| formula | symmetry | system | theory | remark | theoretical energy gap [eV] | observed |
|---|---|---|---|---|---|---|
| AgZnInS3 | Cm | - | HSE06 | - | 1.57 | - |
| Cu5Sn | R32, no. 155 | - | r2SCAN | - | 0.00 | Cu5Sn (phase not stated): band gap 0 eV (metallic, no gap) |
| CoPdNi2 | R3m, no. 160 | +2.4% biaxial strain in the (0001) plane | HISS | - | 0.00 | - |
| MgCd5S4TeSe | Cm, no. 8 | - | PBEsol | - | 0.64 | - |
| germanium monophosphide | P-3m1, no. 164 | on the lattice of SiP | HSE06+D3(BJ) | - | 0.00 | unstrained GeP (C2/m): band gap 0.9 eV |
| Ga3Al2As2Sb3 | R3m | - | HSE06 | - | 0.89 | - |
| LaScCN2O2 | P3m1, no. 156 | on the lattice of LaYCN2O2 | HSE06 | - | 4.44 | - |
| Ga5As4Sb | I-4m2 | on the lattice of Al5As4Sb | WC | doubtful: the gap is so narrow that the bands may be crossed or inverted | 0.08 | - |